* tetragonal TiPbO3: HSEsol computed smallest direct gap 3.816 eV
* Ge2SbScO5 [P3m1]: SCAN density of states within about 0.2 eV of the Fermi level 0.209 states/eV per atom
* SnSi5C6 [P3m1]: DFT-PBEsol volume 11 Å³ per atom
* CoSi2 [I4/mmm]: DFT-PBE bulk modulus 171 GPa [lab value: CoSi2 (Fm-3m): bulk modulus = 158 GPa (298 K, 660 Å film on Si(100), from fitted C11 and C12, Brillouin scattering)]
* NiPd3Co2Fe2 [P2/m]: PW91 net magnetic moment 1.4 μB per atom
* AlGa3N4 [P-43m], (110) plane strained biaxially by +1%: DFT-PBE energy relative to the unstrained cell 2.803 meV/atom, mean in-plane stress, positive in tension 3.871 GPa
* Zn3V [Pm-3m], (001) plane strained biaxially by -1.5%: SevenNet-0 (machine-learned potential) energy relative to the unstrained cell 2.340 meV/atom, mean in-plane stress, positive in tension -1.851 GPa
* goethite (HFeO2): DFT-PBE volume 9 Å³ per atom [lab value: volume = 8.55 Å³/atom (298 K, diffraction)]
* Ge3N4 [I-43d], (110) plane strained biaxially by -0.75%: DFT-PBE volume 11 Å³ per atom
* rutile HfO2 [P42/mnm], +3% uniaxial strain along [110]: SevenNet-0+D3(BJ) (machine-learned potential) energy relative to the unstrained cell 11.96 meV/atom, uniaxial stress, positive in tension 9.960 GPa
* CuSc2S3Se [P-6m2]: PBE+D3(BJ) density of states within about 0.2 eV of the Fermi level 0.325 states/eV per atom, spin polarisation near the Fermi level -44.26 %, largest spin moment on one atom 0.152 μB
* cubic perovskite GeTiO3: DFT-PBE formation energy -2.0 eV per atom
* MoNbSe2Te2, two-dimensional structure: DFT-PBEsol density of states within about 0.2 eV of the Fermi level 0.455 states/eV per atom
* NiMn [Amm2], uniaxial [010] strain of +2%: optB88-vdW volume 11 Å³ per atom [lab value: unstrained NiMn (P4/mmm): volume = 11.89 Å³/atom (diffraction)]
* GeBiTe2 [P2/m], P2/m ordered phase, 67% dissimilar pairs: PET-OMAD-S (machine-learned potential) (remark: doubtful: it relaxed to a cell whose proportions differ from the given one's by over 8%) volume 30 Å³ per atom
* TiZrCa2O6 [Pmm2]: DFT-PBE volume 14 Å³ per atom